DFT results

Task: estimate the SOGGA result for BaS3 (space group Aea2).
Answer: computed lowest direct bandgap 0.990 eV
When BaS3 (P-421m) is measured, the optical gap is 2.6 eV (give or take 0.1, at room temperature, from a Tauc plot of transmittance, on a polycrystalline film).

Task: estimate the r2SCAN+D3(BJ) result for Mg2GeO4 (space group Imma) (uniaxial [001] strain of -1%).
Answer: volume 10 A^3/atom
Experimentally, unstrained Mg2GeO4 (Fd-3m) has a volume of 10.01 Å³/atom (diffraction).

Task: estimate the GFN1-xTB (tight binding) result for GaO (space group Immm) (pressurized to 4 GPa) (remark: doubtful: it relaxed to a cell whose proportions differ from the given one's by over 8%).
Answer: volume 14 A^3/atom

Task: estimate the PET-MAD-S 1.6 (machine-learned potential) result for Ba2LaNbO6 (space group C2/m) (uniaxial [100] strain of +2%) (remark: without LO-TO splitting).
Answer: highest phonon wavenumber at q = 0 (without LO–TO splitting) 741 cm-1